Crystal  Space group  System  Method  Remark  Result  experiment
BiTaO4  P-4m2  -  HSE06@PBE  -  calculated minimum direct energy gap 2.746 eV  BiTaO4 (P-1): band gap = 2.77 eV (powder, UV-visible diffuse reflectance)
In3Se2S  -  sheet, +0.5% biaxial strain in its plane  HSE06@PBE  doubtful  EA 4.33 eV  -
Ga4PAs3  R3m  -1.5% uniaxial strain along [0001]  PBE  -  calculated minimum direct energy gap 0.476 eV  Ga4PAs3 (alloy, F-43m): band gap = 1.72 eV (film, photoluminescence)
SbSCl  Pnma  -  r2SCAN+D3(BJ)  -  atomic volume 25.2 Å³ per atom  -
Pt6PbSb  P4/mmm  -0.75% uniaxial strain along [110]  PBE  -  atomic volume 17.3 Å³ per atom  -
K3Cu3As2  R-3m  -  r2SCAN  doubtful  me* 0.39 mₑ  -
HfCo2Cu  P3m1  -  PBEsol  -  density 11.19 g/cm3; average nearest-neighbor distance 2.493 Å; lattice constant a 2.696 Å; c-axis length 8.485 Å; average distance from the Hf site to its 12 nearest neighbors 2.758 Å  -
SrMgGe  F-43m  -  SevenNet-l3i5 (machine-learned potential)  -  arithmetic mean of the Voigt and Reuss shear moduli 14.55 GPa; VRH-averaged elastic modulus E 38.84 GPa; C11 71.93 GPa; C12 22.82 GPa; C44 10.10 GPa; νH 0.335  -
GaSe  -  sheet, +2% biaxial strain in its plane  MACE-MPA-0 (machine-learned potential)  -  energy difference ΔE with respect to the unstrained lattice 6.757 meV per atom; mean in-plane 2D stress (positive = tensile) 1.640 N/m  -
ZnSiN2  P-6m2, #187  -  SevenNet-l3i5 (machine-learned potential)  doubtful: it includes the strain energy of another functional's geometry  heat of formation 0.39 eV per atom  -
ordered Hg0.5Zn0.5Te  P3m1, #156  +1% uniaxial strain parallel to [0001]  PBE  -  atomic volume 33.6 Å³ per atom  -
Cu2O  Pn-3m  +1.5% biaxial strain in the (001) plane, other dimensions held  PBEsol  -  energy difference ΔE with respect to the unstrained lattice 4.172 meV per atom; mean in-plane stress σ∥ (positive = tensile) 3.714 GPa  -
w-AlN  -  uniaxial strain ∥ [0001]: +2%, transverse dimensions constant  MEAM (force field)  -  energy difference ΔE with respect to the unstrained lattice 4.605 meV per atom; uniaxial stress (tension positive) 6.989 GPa  -
InScSe2Te  -  2D form  HSE06  -  calculated energy band gap 0.86 eV  -
Co6IrNi  P-6m2  -  PET-OMat-S (machine-learned potential)  -  lowest optical phonon frequency at Γ (imaginary shown as negative) 106.8 cm^-1  -
3R graphite (C)  -  input structure: variant 2 in space group R-3m  rev-vdW-DF2  -  arithmetic mean of the Voigt and Reuss shear moduli 116.3 GPa; VRH-averaged elastic modulus E 280.5 GPa; C11 1060 GPa; C12 189.6 GPa; C13 -3.90 GPa; C33 40.50 GPa  C (diamond, Fd-3m): shear modulus = 540 GPa (298 K, polycrystalline average), Young's modulus = 1100 GPa